Computed values

Crystal; Space group; Case; Functional; Remark; Result; observed
AgAu3CsP2Rb; No. 8; -; DFT-r2SCAN; -; "density 6.195 g/cm^3; average nearest-neighbor distance ⟨d_NN⟩ 2.672 Å; lattice parameter along the a axis 15.27 Å; unit cell dimension b 6.241 Å; c-axis lattice parameter 5.862 Å; lattice parameter β (conventional cell) 110.0 degrees"; -
rock-salt CaO; -; -; DFT-PBEsol; -; static dielectric constant ε_0 15.4; static permittivity 11.1 (infrared dielectric response)
SeSn; No. 166; on the lattice of GeSe; r2SCAN+rVV10; -; "DOS within ~0.2 eV of E_F 0.275 states/eV per atom; average electron speed at the Fermi level 5.930 10⁵ m/s"; -
ordered Sn0.125Si0.875; No. 25; -; PET-OMAD-S (machine-learned potential); -; "orientation-averaged phonon thermal conductivity at 300 K 28.43 W/m·K; Tr(κ_L)/3 at 300 K with zero isotopic mass variance 30.22 W/m·K"; -
Hf3ZrRh2; P4/mmm; on the lattice of Hf3TaRh2; rev-vdW-DF2; -; DOS within ~0.2 eV of E_F 0.779 states/eV per atom; -
GaTe; No. 166; -; DFT (LDA); -; average volume per atom 29.3 Å³/atom; GaTe (C2/m): volume 29.94 Å³/atom (diffraction)
IrRuSi2; No. 31; -; HISS; -; calculated band gap 0.00 eV; -
hcp Al; P63/mmc; -1.6% uniaxial strain along [0001]; HISS; -; calculated band gap 0.00 eV; unstrained Al (Fm-3m): band gap 0 eV (a metal, no gap)
Ga4InMgS8; No. 216; -; DFT-HSE06; -; average volume per atom 20.0 Å³/atom; -
ordered GaP0.5As0.25Sb0.25; No. 156; -; DFT-r2SCAN; -; formation enthalpy -0.36 eV atom⁻¹; -
BaHLiS; No. 129; -; DFT-r2SCAN; doubtful; directionally averaged hole effective mass (harmonic mean) 1.048 m₀; -
wurtzite TeZn; No. 186; +3% biaxial strain in the (11-20) plane, other dimensions held; bond-order (force field); -; "strain-induced change in total energy 17.80 meV atom⁻¹; average of the two in-plane principal stresses (tension taken as positive) 3.128 GPa"; -
KLiO; No. 64; -; r2SCAN+D3(BJ); -; "lowest optical phonon frequency at Γ (imaginary shown as negative) 40.88 1/cm; average high-frequency dielectric constant 2.844; polarization-averaged long-wavelength refractive index 1.687"; -
h-BN; No. 194; +0.75% uniaxial strain along [1-100]; GW (G0W0@r2SCAN); -; calculated band gap 6.04 eV; unstrained BN (hexagonal, P63/mmc): band gap 5.9 eV
In2Rh; No. 123; -; r2SCAN+rVV10; -; "DOS within ~0.2 eV of E_F 0.456 states/eV per atom; average electron speed at the Fermi level 7.586 10⁵ m/s"; -
ScAsO3; R3m; -; HLE16; -; "average high-frequency dielectric constant 3.632; polarization-averaged long-wavelength refractive index 1.906; refractive index difference n_e − n_o -0.177"; -